Simulation summary

(010) Rh2O3(II)-type In₂O₃ surface, 11.2 Å film by PBE -> average nearest-neighbour interatomic distance 2.132 angstrom, distance between the top and bottom atomic planes of the slab 10.63 angstrom, minimum distance between any two atoms 2.032 angstrom
ordered Ga₀.₆Al₀.₄P₀.₆As₀.₄ [Cm], Si_{Ga} (next to 4 As), 1 in 9 by PBE+D3(BJ) (remark: doubtful: it includes the strain energy of another functional's geometry) -> ΔE_sub 1.41 eV
HfTi₂SnO₈ [Imm2] by MACE-MPA-0+D3(BJ) (machine-learned potential) -> volume per atom 11.5 Å³ per atom
(001) NbPS surface [Immm], 6.0 Å film by r²SCAN -> electron work function 5.24 eV
ordered AlTa₀.₅Nb₀.₅N₂O [P1], C_{N} (site 3 of 4), 1 in 12 by PBEsol -> ΔE_sub 4.21 eV
HfGeZrTiO₈ [P2] by PBE -> Debye characteristic temperature from elastic data 423.4 K
RuTe2 [Pa-3] by PBEsol -> volume per atom 21.6 Å³ per atom; vs lab value: volume = 21.75 Å³/atom (diffraction)
SnGe₂SSe₂ [P3m1] by r²SCAN+rVV10 -> computed E_gap 0.21 eV
(110) InLiO surface [P4/mmm], 6.2 Å film by PBE -> near-Fermi-level density of states (DOS, window half-width ≈ 0.2 eV) 0.174 states/eV per atom
TaTiV₂Si₈ [C222] by PET-OMat-S (machine-learned potential) -> volume per atom 13.7 Å³ per atom
HfTiO4 [I-4m2], Ga substituting for Ti, under -1.6% of biaxial strain in the (001) plane, 1 in 5 by PBEsol -> computed widest DOS gap near the Fermi level EF 2.821 eV, computed HOMO-LUMO gap 0.000 eV; vs lab value: HfTiO4 (orthorhombic, Pbcn): optical gap = 3.42 eV (nanostructure, nanocrystalline sputtered film, allowed indirect transition, optical transmission)
ordered Si₀.₅Ge₀.₅ [P1̄], P_{Si} (next to 1 Ge and 3 Si), 1 in 16 by SevenNet-l3i5 (machine-learned potential) -> ΔE_sub 0.18 eV
ScCl₃ [R3̄], 2D form, 3 layers by HSE06 -> computed E_gap 5.34 eV
Ga4Al4As3Sb5 [P1], Hg substituting for Ga (site 1 of 4), 1 in 8 by PET-OMAD-S (machine-learned potential) -> ΔE_sub 0.77 eV
(100) IrCoGeSi surface [P2₁], 4.7 Å film by MACE-MPA-0 (machine-learned potential) -> E_surf 1.20 J m-2
AgAuO [Cmme], neutral Au-on-Ag antisite, 24-atom cell by PBE -> computed widest DOS gap near the Fermi level EF 0.484 eV, computed HOMO-LUMO gap 0.484 eV